Simulation summary

When SnV₂I₆ (space group R3m, #160) is calculated with r²SCAN+rVV10, the energy of formation is -0.7 eV/atom.

When the point defect Va_N⁰ in spinel hafnium(IV) nitride is calculated with r²SCAN with the RPA's correction, the energy of a vacancy of N with the RPA's correction is 3.71 eV.

We ran r2SCAN on Mn₃₂Co₃₁ (space group Im3̄m, #229) and found that its density is 8.16 g/cm³, its energy above competing phases is 112 meV/atom, its cohesive energy is 4.04 eV/atom and its states at Fermi level is 0.86 per eV per atom.

We ran r²SCAN+rVV10 on the (010) surface of LaNbO4 (space group P2/c) and found that its semilocal ionisation energy is 7.11 eV and its semilocal electron affinity is 3.24 eV.

We ran r2SCAN on SrHfN₂ (space group P4/nmm, #129) and found that its bulk modulus is 122 GPa.

When copper(I) sulfide (space group Cmcm, #63) is calculated with r2SCAN, the shear modulus is 23 GPa and the Young's modulus is 60 GPa.

We ran r2SCAN on Mo₃Ge₅ (space group P4̄n2, #118) and found that its shear modulus is 87 GPa and its Young's modulus is 222 GPa.

When YHf₂Ta₄N₈ (space group P2/m, #10) is calculated with r2SCAN, the net moment is 0.0 μB/atom.

We ran r2SCAN on CsRbLa₂Th₂Ti₂O₁₂ (space group P1, #1) and found that its shear modulus is 57 GPa and its Young's modulus is 149 GPa.

We ran a Pourbaix diagram (r²SCAN, with tabulated energies of ions and oxides) on TaW₂Mo₂ (space group I4/mmm, #139) (pH: 0) and found that its driving force to decompose in water at pH 0 and 0.3 V is 2.62 eV per atom, its share of its atoms other than O and H that dissolve or leave as gas at pH 0 and 0.3 V is 40 % and its volume of the solids with oxygen that it turns into at pH 0 and 0.3 V, over its own is 1.9.

When the (110) face of CsYTe₄ (space group P4/nmm, #129) is calculated with r²SCAN+rVV10, the surface energy is 0.3 J/m2.

When MgSn₂Sb₂ (space group Cmc2₁, #36) is calculated with r²SCAN+rVV10, the shear modulus is 15 GPa and the Young's modulus is 39 GPa.